Simulation summary

ordered Mo₀.₅W₀.₅S₂ (C2/m, No. 12), sheet, 1 layer
functional: PET-MAD-S 1.6+D3(BJ) (machine-learned potential)
ΔH_f: -0.95 eV per atom

rhombohedral bismuth triiodide (R3̄, No. 148)
functional: PBEsol
remark: doubtful: it includes the strain energy of another functional's geometry
ΔH_f: -0.70 eV per atom
experiment: formation enthalpy = -151 kJ/mol (298 K)

ordered Zn₀.₂₅Cd₀.₇₅SeO₃ (P1̄, No. 2)
functional: r²SCAN
remark: doubtful: it includes the strain energy of another functional's geometry
ΔH_f: -1.15 eV per atom

Mo₃Ag₂ (C2/m, No. 12)
functional: r²SCAN
ΔH_f: 0.51 eV per atom

Ba₂YNbO₆ (BYNO) (Fm3̄m, No. 225)
functional: PBE
ΔH_f: -3.10 eV per atom

PbCaTi₂O₆ (I4̄2m, No. 121)
functional: SevenNet-l3i5+D3(BJ) (machine-learned potential)
ΔH_f: -2.78 eV per atom

TiNbC₂ (R3̄m, No. 166)
functional: PBEsol
ΔH_f: -0.81 eV per atom

WTaC₂ (P6̄, No. 174)
functional: PET-OMAD-S (machine-learned potential)
ΔH_f: -0.03 eV per atom

rock-salt zirconium nitride
functional: PBE
ΔH_f: -1.76 eV per atom
experiment: formation enthalpy = -87 kcal/mol (298 K)

demicheleite-(Br) (bismuth sulfobromide) (Pnma, No. 62)
functional: PBE+D3
remark: doubtful: it includes the strain energy of another functional's geometry
ΔH_f: -0.69 eV per atom
experiment: formation enthalpy = -168 kJ/mol, or -0.581 eV per atom (give or take 0.02, at 298 K, from decomposition pressures)

MgSiO₃ (magnesium metasilicate) (C2/m, No. 12)
functional: rSCAN
remark: doubtful: it includes the strain energy of another functional's geometry
ΔH_f: -2.87 eV per atom
experiment: Mg2Si2O6 (enstatite, Pbca): formation enthalpy = -3089.4 kJ/mol (298 K)

CsAlS₂ (C2/c, No. 15)
functional: SCAN
remark: doubtful: it includes the strain energy of another functional's geometry
ΔH_f: -1.60 eV per atom